We ran PBEsol on CrB-type CaSi (No. 63) and found that its lowest optical phonon at the zone centre (negative if imaginary) is 150.9 cm⁻¹, its electron-phonon coupling constant λ is 0.252 and its electrons' mean free path at 300 K is 8.745 nm.

We ran PET-OMat-S (machine-learned potential) on L12 Pt<sub>3</sub>Ge and found that its lowest optical phonon at the zone centre (negative if imaginary) is 37.61 cm⁻¹.

When K<sub>3</sub>Rb<sub>3</sub>OS<sub>2</sub> (No. 42) is calculated with r2SCAN, the density is 2.884 g/cm³, the mean distance to the nearest neighbour is 2.726 Å, the lattice constant a is 10.05 Å, the lattice constant b is 10.23 Å, the lattice constant c is 10.17 Å and the mean distance from the S site to its 12 nearest neighbours is 3.589 Å.

When AgCuZr (No. 129) (lattice fixed to that of ZrPdAg) is calculated with vdW-DF, the density of states within about 0.2 eV of the Fermi level is 0.520 states/eV per atom.

We ran MS2 on InY<sub>3</sub>O (No. 221) and found that its density of states within about 0.2 eV of the Fermi level is 0.604 states/eV per atom.

We ran r2SCAN on Hg<sub>2</sub>Pb<sub>4</sub>Se<sub>4</sub>TeS (No. 8) (lattice fixed to that of Cd<sub>4</sub>Hg<sub>2</sub>Se<sub>4</sub>TeS) (remark: without LO-TO splitting) and found that its top optical phonon is 203 cm-1.

We ran HSE06 on Ga<sub>2</sub>InRu<sub>6</sub>Nb<sub>3</sub> (No. 71) and found that its highest zone-centre vibration of the computed cell is 256.1 cm⁻¹.

We ran r2SCAN on Mn2Mo (Fmmm) (remark: doubtful) and found that its lattice constant a is 4.497 Å, its lattice constant b is 4.498 Å, its lattice constant c is 8.597 Å, its density is 7.862 g/cm³, its mean distance to the nearest neighbour is 2.634 Å and its mean distance from Mo to its 14 nearest neighbours is 2.832 Å.

We ran AM05 on SnGe<sub>7</sub>C<sub>4</sub> (No. 156) (+1% uniaxial strain parallel to [11-20]) and found that its density of states within about 0.4 eV of the Fermi level is 0.144 states/eV per atom.

When TaBTe (No. 166) is calculated with BEEF-vdW, the calculated band gap is 0.0 eV.

In the lab, Mg2SiO4 (Fd-3m) shows a volume of 9.36 Å³/atom (diffraction). When ringwoodite (Mg<sub>2</sub>SiO<sub>4</sub>) is calculated with PBEsol+D3(BJ), the volume is 9 Å³/atom.

When Al<sub>2</sub>ScN<sub>3</sub> (No. 187) (-0.75% uniaxial strain parallel to [1-100]) is calculated with DSH, the calculated band gap is 4.1 eV.